Computed values

DFT-LDA gives ordered GaTe0.5S0.5 (space group #31) a volume of 26.3 Å³/atom. PBE+D3(BJ) predicts that ordered MgI0.75Br1.25 (space group #8) has a volume of 29.3 Å³/atom. GGA-PBE gives Ga5Sb2P2As (space group #1) a volume of 24.7 Å³/atom. DFT-LDA gives TiSSe (space group #156) a volume of 19.1 Å³/atom. PET-OMat-S (machine-learned potential) gives GaFe2As (space group #4) a volume of 12.8 Å³/atom. DFT-LDA gives NiPtSi2 (space group #99) a volume of 12.8 Å³/atom. GGA-PBEsol gives Heusler FeCo2Si a volume of 10.8 Å³/atom. r²SCAN+rVV10 predicts that Sn2TiSi3O12 (space group #3) has a volume of 14.3 Å³/atom. r2SCAN meta-GGA gives SnMg2SiN4 (space group #7) a volume of 12.2 Å³/atom. PET-OMat-S (machine-learned potential) predicts that Ni3Pd2IrSi3 (space group #38) has a volume of 12.7 Å³/atom. GGA-PBE gives ordered Cd0.5Zn0.5Se (space group #156) a volume of 26.9 Å³/atom. In experiments on Fe (Fm-3m), the volume is 11.58 Å³/atom (diffraction). GGA-PBEsol gives Fe (iron) (space group #225) (remark: doubtful) a volume of 9.9 Å³/atom. r2SCAN meta-GGA gives Ge2Bi2S5 (space group #8) a volume of 25.4 Å³/atom. PBE+D3(BJ) predicts that BiSn2Sr4SbP4 (space group #107) has a volume of 28.7 Å³/atom. GGA-PBEsol predicts that InAlP2 (space group Pmc21) has a volume of 22.7 Å³/atom. As measured, K2SnCl6 (Fm-3m) has a volume of 27.64 Å³/atom (diffraction). GGA-PBEsol predicts that cubic K2SnCl6 (space group Fm-3m) has a volume of 27.3 Å³/atom. When ZrO2 (P42/nmc) is measured, the volume is 11.16 Å³/atom (diffraction). MACE-MPA-0+D3(BJ) (machine-learned potential) gives ZrO2 (zirconia) (space group #137) a volume of 11.5 Å³/atom. GGA-PBE predicts that Zn4SnSiGe2N8 (space group P1) has a volume of 12.1 Å³/atom. GGA-PBE gives Al3As2P (space group #36) a volume of 22.6 Å³/atom. PBE+D3(BJ) predicts that W3NbSeS3Te4 (space group #6) has a volume of 21.4 Å³/atom. Experimentally, MoS2 (R3m) has a volume of 17.61 Å³/atom (diffraction). PET-OMAD-S+D3(BJ) (machine-learned potential) predicts that 3R-molybdenum disulfide has a volume of 16.2 Å³/atom. r²SCAN+D3(BJ)-ATM gives WGeSi (space group #107) a volume of 14.1 Å³/atom. DFT-LDA gives Sn3Si5GeC9 (space group P31m) a volume of 11.9 Å³/atom. PET-MAD-S 1.6 (machine-learned potential) gives Al2Mg (space group #164) a volume of 17.9 Å³/atom.